Within HSE06, Zr3TaSi2 (P-3m1, no. 164) is found to have a calculated band-gap energy of 0.00 eV.

Within HSE06, Cu2HgPbSe2Te2 (C2, no. 5) (constrained to the Cu2HgGeSe2Te2 lattice) is found to have a calculated band-gap energy of 0.00 eV.

Ba2Ir4In3Ga (P-4m2) was studied in PBEsol, where its calculated band-gap energy equals 0.00 eV.

Within PBEsol, Ag4Au5Zn (P2/m, no. 10) (+1% [100] uniaxial strain) is found to have a calculated band-gap energy of 0.00 eV.

Within PBEsol, Y2Pt2In (P4/mbm, no. 127) (under biaxial strain of -1.5% in the (001) plane) is found to have a calculated band-gap energy of 0.00 eV.

ZnSnP14 (Pnma) (-1.5% uniaxial strain along [010]) was studied in LAK, where its calculated band-gap energy equals 1.62 eV. Experiment gives unstrained ZnSnP14 (Pnma) a band gap of 1.6 eV.

Au2Pb3 (P6_3/mmc, no. 194) (under biaxial strain of +0.5% in the (0001) plane) was studied in r2SCAN, where its calculated band-gap energy equals 0.00 eV.

Within r2SCAN, TaTcIrAl (F-43m) is found to have a calculated band-gap energy of 0.00 eV.